Calculated properties

We ran r2SCAN+rVV10 on a 2D sheet of CrCuBr4 in P2/m (1 layer) and found that its total magnetic moment per atom is 0.56 Bohr magnetons per atom.

When Co3Cd2MgO6 in Cm is calculated with PBEsol, the total magnetic moment per atom is 0.76 Bohr magnetons per atom.

We ran PBE on B2 TiCo (remark: doubtful) and found that its total magnetic moment per atom is 0.44 Bohr magnetons per atom.

We ran PBE on the (001) surface of MnZnTe2 in Pnnm (4.2 Å film) and found that its total magnetic moment per atom is 1.22 Bohr magnetons per atom.

We ran LDA on the Ni2PdPt (110) surface in Pmmm (4.3 Å film) and found that its total magnetic moment per atom is 0.54 Bohr magnetons per atom.

We ran LDA on the rutile VO2 (001) surface (4.3 Å film) and found that its total magnetic moment per atom is 0.11 Bohr magnetons per atom.

When the Cr3NbC4 (100) surface in C2/m (4.8 Å film) is calculated with PBE, the total magnetic moment per atom is 0.42 Bohr magnetons per atom.

We ran RPBE on the SnMn3 (0001) surface in P6_3/mmc (8.5 Å film) and found that its total magnetic moment per atom is 1.70 Bohr magnetons per atom.

When Ga2V3Nb3 in R32 is calculated with PBE (remark: doubtful), the total magnetic moment per atom is 0.12 Bohr magnetons per atom.

When the VFe2N3 (11-20) surface in P3m1 (6.0 Å film) is calculated with PBEsol, the total magnetic moment per atom is 0.10 Bohr magnetons per atom.

When Fe2CoO4 (Fd-3m) is measured, the saturation moment per atom is 0.529 μB (spinel). When Fe2CoO4 in Fd-3m is calculated with r2SCAN, the total magnetic moment per atom is 1.37 Bohr magnetons per atom.

We ran PBE on a thin film exposing the (110) face of AgLi (about 13 Å thick, with Ti for the outermost Li) and found that its total magnetic moment per atom is 0.10 Bohr magnetons per atom.

When a (110) film of FeCo (about 10 Å thick, with Mn for the outermost Co) is calculated with WC, the total magnetic moment per atom is 2.40 Bohr magnetons per atom.

We ran LDA on a 2D sheet of FeVBr6 in R3 (2 layers) (remark: not the ground state) and found that its total magnetic moment per atom is 0.75 Bohr magnetons per atom.

When the CoFe4 (110) surface in I4/m (4.5 Å film) is calculated with BLYP, the total magnetic moment per atom is 2.62 Bohr magnetons per atom.

When a (001) film of MnO (about 11 Å thick) is calculated with PW91 (remark: not the ground state), the total magnetic moment per atom is 2.40 Bohr magnetons per atom.

We ran PBEsol on the Co5Fe (11-20) surface in P-6m2 (6.1 Å film) and found that its total magnetic moment per atom is 1.89 Bohr magnetons per atom.

When the NiPt2 (0001) surface in P-3m1 (19.4 Å film) is calculated with WC, the total magnetic moment per atom is 0.48 Bohr magnetons per atom.

We ran PBE+D2 on RhCo in R-3m and found that its total magnetic moment per atom is 1.13 Bohr magnetons per atom.

When CrPtSb2 in P-3m1 is calculated with PBE, the total magnetic moment per atom is 0.86 Bohr magnetons per atom.

As measured, Ni0.75Pd0.25 (alloy, Fm-3m) has a saturation moment per atom of 0.59 μB. We ran PBEsol on PdNi3 in P21/m and found that its total magnetic moment per atom is 0.57 Bohr magnetons per atom.

We ran PBEsol on the PdFe (11-20) surface in R-3m (5.3 Å film) and found that its total magnetic moment per atom is 1.65 Bohr magnetons per atom.

When NbVO4 in I-4m2 is calculated with PBE, the total magnetic moment per atom is 0.31 Bohr magnetons per atom.

When AlMn8NbZr2 in P3m1 is calculated with r2SCAN (remark: doubtful), the total magnetic moment per atom is 0.65 Bohr magnetons per atom.